{"formula": "molybdenum", "case": "-0.5% uniaxial deformation along [110]", "xc": "HLE17", "electronic density of states near the Fermi level (within about 0.2 eV) [states/eV per atom]": 0.739, "mean Fermi speed [10⁵ m/s]": 7.639}
{"formula": "WReS3Te", "sg": "P3m1, #156", "xc": "rVV10", "electronic density of states near the Fermi level (within about 0.2 eV) [states/eV per atom]": 0.395, "G_VRH [GPa]": 30.81, "E_VRH [GPa]": 77.47, "C11 [GPa]": 175.8, "C12 [GPa]": 34.35, "C13 [GPa]": 18.90}
{"formula": "Si7C", "sg": "P-4m2, #115", "case": "+0.5% equibiaxial strain in (001)", "xc": "DFT-PBEsol", "electronic density of states near the Fermi level (within about 0.2 eV) [states/eV per atom]": 0.057, "strain energy per atom [meV per atom]": 0.487, "mean in-plane stress (negative in compression) [GPa]": 0.940}
{"formula": "MnOsAl", "sg": "P4/nmm, #129", "case": "-1% uniaxial deformation along [100]", "xc": "MS2", "electronic density of states near the Fermi level (within about 0.2 eV) [states/eV per atom]": 0.742}
{"formula": "InPdAu6", "sg": "I4/mmm, #139", "xc": "hybrid DFT (HSE06)", "electronic density of states near the Fermi level (within about 0.2 eV) [states/eV per atom]": 0.250}
{"formula": "Hg5S2SeTe2", "sg": "C2/m, #12", "xc": "DFT (LDA)", "electronic density of states near the Fermi level (within about 0.2 eV) [states/eV per atom]": 0.425}
{"formula": "In3Al2N4As", "sg": "R3m, #160", "case": "ε_biax = -3% in the (10-10) plane, all other strains zero", "xc": "DFT (r2SCAN)", "electronic density of states near the Fermi level (within about 0.2 eV) [states/eV per atom]": 0.048, "strain energy per atom [meV per atom]": 28.85, "mean in-plane stress (negative in compression) [GPa]": -10.42}
{"formula": "Zr3Mo", "sg": "P4/nmm, #129", "xc": "HSE12+SOC", "remark": "doubtful", "electronic density of states near the Fermi level (within about 0.2 eV) [states/eV per atom]": 0.982}
{"formula": "AlB2-type MgB2", "sg": "P6/mmm", "case": "-3% uniaxial strain along [11-20]", "xc": "DFT-PBEsol", "electronic density of states near the Fermi level (within about 0.2 eV) [states/eV per atom]": 0.227, "mean Fermi speed [10⁵ m/s]": 8.536, "tension-positive uniaxial stress [GPa]": -12.18}
{"formula": "MgV2Rh3", "sg": "P4/mmm, #123", "xc": "WC", "electronic density of states near the Fermi level (within about 0.2 eV) [states/eV per atom]": 1.163, "largest local magnetic moment (spin contribution) [μ_B]": 0.000}
{"formula": "AlIn2Se2S2", "sg": "C2/m, #12", "xc": "DFT (r2SCAN)", "electronic density of states near the Fermi level (within about 0.2 eV) [states/eV per atom]": 0.220}
{"formula": "BaPdInAl2", "sg": "I4mm, #107", "xc": "DFT-PBEsol", "electronic density of states near the Fermi level (within about 0.2 eV) [states/eV per atom]": 0.525, "G_VRH [GPa]": 29.07, "E_VRH [GPa]": 75.74, "C11 [GPa]": 109.2, "C12 [GPa]": 26.49, "C13 [GPa]": 52.91}
{"formula": "D019 Fe3Ga", "case": "+0.8% uniaxial deformation along [0001]", "xc": "hybrid DFT (HSE06)", "electronic density of states near the Fermi level (within about 0.2 eV) [states/eV per atom]": 0.395, "spin polarization near E_F [%]": -29.47, "largest local magnetic moment (spin contribution) [μ_B]": 3.086, "experiment": "unstrained Fe3Ga (Fm-3m): ordered moment = 2.5 μB (for Fe)"}
{"formula": "Ta3VW2C3", "sg": "P3m1, #156", "xc": "hybrid DFT (HSE06)", "electronic density of states near the Fermi level (within about 0.2 eV) [states/eV per atom]": 0.308}
{"formula": "TiRuSi", "sg": "P-62m, #189", "case": "lattice parameters set to TiCoSi values", "xc": "hybrid DFT (HSE06)", "electronic density of states near the Fermi level (within about 0.2 eV) [states/eV per atom]": 0.344}
{"formula": "AgCuHgPbSe4", "sg": "I-4, #82", "xc": "optB86b-vdW", "electronic density of states near the Fermi level (within about 0.2 eV) [states/eV per atom]": 0.268}
{"formula": "ReFe2In", "sg": "Fm-3m", "xc": "DFT-PBEsol", "electronic density of states near the Fermi level (within about 0.2 eV) [states/eV per atom]": 1.184, "mean Fermi speed [10⁵ m/s]": 2.022, "spin polarization near E_F [%]": 27.81, "G_VRH [GPa]": 47.02, "E_VRH [GPa]": 131.2, "C11 [GPa]": 234.1}
{"formula": "Ag3CuAl4", "sg": "P4/mmm, #123", "case": "lattice parameters set to Ru3CuAl4 values", "xc": "AM05", "electronic density of states near the Fermi level (within about 0.2 eV) [states/eV per atom]": 0.308}
{"formula": "HfAu4Zn3", "sg": "P4/mmm, #123", "xc": "sX-LDA", "electronic density of states near the Fermi level (within about 0.2 eV) [states/eV per atom]": 0.392}
{"formula": "InB3P2As2", "sg": "P3m1, #156", "xc": "rev-vdW-DF2", "electronic density of states near the Fermi level (within about 0.2 eV) [states/eV per atom]": 0.166}
{"formula": "Co3PtSi4", "sg": "R3", "xc": "hybrid DFT (HSE06)", "electronic density of states near the Fermi level (within about 0.2 eV) [states/eV per atom]": 0.320}
{"formula": "VTaNbC3", "sg": "Imm2, #44", "xc": "HISS+SOC", "electronic density of states near the Fermi level (within about 0.2 eV) [states/eV per atom]": 0.337}
{"formula": "NaCu4P3", "sg": "R-3m, #166", "xc": "DFT (r2SCAN)", "electronic density of states near the Fermi level (within about 0.2 eV) [states/eV per atom]": 0.428}
{"formula": "NbNiPt2", "sg": "Pmmn, #59", "xc": "DFT (r2SCAN)", "electronic density of states near the Fermi level (within about 0.2 eV) [states/eV per atom]": 0.505}
{"formula": "ZrSn6", "sg": "Fm-3m", "xc": "AM05", "remark": "doubtful: the k-mesh, or the interpolation on it, may be too coarse", "electronic density of states near the Fermi level (within about 0.2 eV) [states/eV per atom]": 0.687}
{"formula": "MoB2", "sg": "I41/amd", "xc": "DFT (LDA)", "electronic density of states near the Fermi level (within about 0.2 eV) [states/eV per atom]": 0.433}
{"formula": "A15 Nb3Sn", "sg": "Pm-3n", "case": "+1% uniaxial strain along [111]", "xc": "DFT (r2SCAN)", "electronic density of states near the Fermi level (within about 0.2 eV) [states/eV per atom]": 1.374, "strain energy per atom [meV per atom]": 0.675, "tension-positive uniaxial stress [GPa]": 0.928}
{"formula": "CaZnAl6", "sg": "P4/mmm", "xc": "LAK", "electronic density of states near the Fermi level (within about 0.2 eV) [states/eV per atom]": 0.222}
{"formula": "Pd5SnSe2", "sg": "I4/mmm, #139", "case": "ε_biax = +3% in the (001) plane, all other strains zero", "xc": "r²SCAN+D3(BJ)-ATM", "electronic density of states near the Fermi level (within about 0.2 eV) [states/eV per atom]": 0.505, "mean in-plane stress (negative in compression) [GPa]": 3.272}
{"formula": "CaGa6", "sg": "P4/mmm", "case": "on the lattice of SrGa6", "xc": "hybrid DFT (HSE06)", "electronic density of states near the Fermi level (within about 0.2 eV) [states/eV per atom]": 0.276}
{"formula": "ScPdP", "sg": "P-62m, #189", "xc": "r²SCAN+rVV10", "electronic density of states near the Fermi level (within about 0.2 eV) [states/eV per atom]": 0.146}
{"formula": "Pt2Ni2CuRu3", "sg": "Fmmm, #69", "case": "+1% equibiaxial strain in (001)", "xc": "DFT-PBEsol", "electronic density of states near the Fermi level (within about 0.2 eV) [states/eV per atom]": 1.567, "strain energy per atom [meV per atom]": 2.633, "mean in-plane stress (negative in compression) [GPa]": 3.145}